Computed values

* V2Ta3Nb2C7 in R3m: LDA (remark: doubtful: it includes the strain energy of another functional's geometry) heat of formation -0.63 eV per atom
* BaPb2 in P-3m1: RPA@r2SCAN heat of formation -0.54 eV per atom
* TlLiIrCl6 in P312: MACE-MPA-0 (machine-learned potential) (remark: doubtful: it relaxed to a cell whose proportions differ from the given one's by over 8%) heat of formation -1.02 eV per atom
* ordered Sn2Se2.5S0.5 in C2/m: LDA (remark: doubtful: it includes the strain energy of another functional's geometry) heat of formation -0.37 eV per atom
* Ca2RuBiO6 in C2/m: LAK (remark: doubtful: it includes the strain energy of another functional's geometry) heat of formation -2.11 eV per atom
* Pb4Zn2Se5Te in P-3m1: vdW-DF3-opt2 heat of formation -0.45 eV per atom
* Ta3HfO8 in I4/mmm: WC (remark: doubtful: it includes the strain energy of another functional's geometry) heat of formation -2.88 eV per atom
* La3CuPbSe7 in P63: GGA-PBEsol heat of formation -1.34 eV per atom
* In3GaP3As in Amm2: HSE (remark: doubtful: it includes the strain energy of another functional's geometry) heat of formation -0.34 eV per atom
* WCr4 in I4/m: BEEF-vdW (remark: doubtful: it includes the strain energy of another functional's geometry) heat of formation 0.08 eV per atom
* Hf4N3 in C2/m: r2SCAN+SOC (remark: doubtful: it includes the strain energy of another functional's geometry) heat of formation -1.65 eV per atom
* RhGe in Pnma: r2SCAN+rVV10 (remark: doubtful: it includes the strain energy of another functional's geometry) heat of formation -0.58 eV per atom; vs experimental value: formation enthalpy = -113.8 kJ/mol (direct synthesis calorimetry)